MACE-MPA-0 (machine-learned potential) gives hexagonal TaTiN₂ (P6̄m2, #187) a volume per atom of 10.4 Å3/atom. rVV10 gives monoclinic W₂Mo₂Te₅SSe₂ (Cm, #8) (under biaxial strain of -1.2% in the (100) plane) a volume per atom of 23.9 Å3/atom. PBE predicts that hexagonal Ho₅Co₁₈Ni₃B₄ (P6/mmm, #191) has a volume per atom of 12.5 Å3/atom. PBEsol gives hexagonal Ag₃Cd (P6₃/mmc, #194) (uniaxial strain ∥ [0001]: +0.75%) a volume per atom of 17.4 Å3/atom. PBE predicts that monoclinic Ti₂Ni₂GeSi₃ (Pm, #6) has a volume per atom of 14.1 Å3/atom. PBE gives orthorhombic InHgO (Cmme, #67) a volume per atom of 23.8 Å3/atom. MACE-MPA-0 (machine-learned potential) gives Cr3SnP (P-421m) a volume per atom of 15.4 Å3/atom. LDA predicts that tetragonal SnCdS₂ (P4mm, #99) (under 1 GPa pressure) has a volume per atom of 21.5 Å3/atom. MACE-MPA-0 (machine-learned potential) predicts that trigonal InGaN₂ (P3m1, #156) has a volume per atom of 13.9 Å3/atom. optB88-vdW gives WMoSi4 (Cmme) (-2% biaxial strain in the (010) plane) a volume per atom of 13.4 Å3/atom. PBE predicts that orthorhombic Sc₅Ni₄Si₆ (Immm, #71) has a volume per atom of 15.4 Å3/atom. PBE gives hexagonal WP (P6̄m2, #187) a volume per atom of 14.7 Å3/atom. When WP (Pnma) is measured, the volume is 14.39 Å³/atom (diffraction). PBE predicts that monoclinic Ti₄CN₃ (C2/m, #12) (under biaxial strain of -1% in the (010) plane) has a volume per atom of 9.6 Å3/atom. r2SCAN predicts that monoclinic SnSiO₄ (P2₁/c, #14) (under biaxial strain of +1.2% in the (001) plane) has a volume per atom of 10.0 Å3/atom. r2SCAN predicts that trigonal Ga₆PAs₅ (P3m1, #156) (under biaxial strain of -1.2% in the (101̄0) plane) has a volume per atom of 21.9 Å3/atom. rVV10 predicts that hexagonal MoNbTe₄ (P6̄m2, #187) has a volume per atom of 27.4 Å3/atom.